DFT results

## PtTeSe [P2_1/m, No. 11]
r2SCAN+D4 results
bulk modulus: 45 GPa

## Mg2Sn2Sb3P [C2]
r2SCAN+rVV10 results
bulk modulus: 46 GPa

## GaAlAsP [R3m, No. 160]
r2SCAN meta-GGA results
bulk modulus: 82 GPa

## alpha-quartz SiO2
r2SCAN meta-GGA results
bulk modulus: 38 GPa
experiment: bulk modulus 37.4 GPa (quartz)

## Hf-Zn compound Hf2Zn [I4/mmm, No. 139]
r2SCAN meta-GGA results
bulk modulus: 118 GPa

## NiC8O2N6H12S2 [P21/c]
r2SCAN+rVV10 results
bulk modulus: 13 GPa

## Ti2Ta3Mo4 [P-3m1]
r2SCAN meta-GGA results
bulk modulus: 201 GPa

## manganese iron boride (MnFeB3) [Cmcm, No. 63]
r2SCAN meta-GGA results
bulk modulus: 223 GPa

## Mn-Co compound Mn5Co24 [I-43m, No. 217]
r2SCAN meta-GGA results
bulk modulus: 192 GPa

## Ca-Tl compound Ca6Tl5 [Immm, No. 71]
r2SCAN+rVV10 results
bulk modulus: 32 GPa

## SrGeTeO6 [P312, No. 149]
r2SCAN+rVV10 results
bulk modulus: 116 GPa

## Ag3SbS4 [Pmn2_1, No. 31]
r2SCAN meta-GGA results
bulk modulus: 51 GPa

## Li4EuIn [F-43m]
r2SCAN meta-GGA results
bulk modulus: 23 GPa

## pyrochlore Nd2Zr2O7
r2SCAN+rVV10 results
bulk modulus: 179 GPa
experiment: bulk modulus 145 GPa (powder, high-pressure X-ray diffraction)

## calcium hafnium iridium oxide (Ca24Hf3IrO32) [Pm-3m, No. 221]
r2SCAN meta-GGA results
bulk modulus: 110 GPa

## Sc-Tc-Ag compound Sc2TcAg [P4/mmm, No. 123]
r2SCAN+rVV10 results
bulk modulus: 106 GPa

## Mg2CdTeSe2 [P6_3mc, No. 186]
r2SCAN+rVV10 results
bulk modulus: 46 GPa

## orthorhombic HoMnO3
r2SCAN+U results
bulk modulus: 179 GPa

## calcium palladium silicide (Ca3Pd7Si4) [C2/m, No. 12]
r2SCAN meta-GGA results
bulk modulus: 113 GPa

## half-Heusler YPtSb
r2SCAN meta-GGA results
bulk modulus: 108 GPa

## zirconium zinc nitride (Zr6ZnN) [R-3, No. 148]
r2SCAN meta-GGA results
bulk modulus: 108 GPa

## Ge3Sb2O9 [P6_3/m, No. 176]
r2SCAN+rVV10 results
bulk modulus: 44 GPa

## Ag2CdGeTe3Se [P1, No. 1]
r2SCAN meta-GGA results
bulk modulus: 43 GPa

## Cs2HfSe3 [Cmcm]
r2SCAN+rVV10 results
bulk modulus: 24 GPa

## Ca-La-Bi compound CaLa2Bi2 [I4/mmm, No. 139]
r2SCAN+rVV10 results
bulk modulus: 48 GPa

## Pr-Mg-In compound Pr3MgIn2 [P-3m1, No. 164]
r2SCAN meta-GGA results
bulk modulus: 49 GPa

## Sc-Mn-Rh compound ScMnRh2 [P4/mmm, No. 123]
r2SCAN meta-GGA results
bulk modulus: 159 GPa

## yttrium carbide (Y4C7) [P2_1/c, No. 14]
r2SCAN+rVV10 results
bulk modulus: 124 GPa

## potassium lead telluride (K2PbTe2) [C2/c, No. 15]
r2SCAN+rVV10 results
bulk modulus: 16 GPa

## P2Te3 [R-3m, No. 166]
r2SCAN+D4 results
bulk modulus: 35 GPa

## Mg4TeSe3 [R-3m, No. 166]
r2SCAN+rVV10 results
bulk modulus: 63 GPa

## Li-Ni-Ga compound LiNi3Ga4 [R-3m, No. 166]
r2SCAN meta-GGA results
bulk modulus: 137 GPa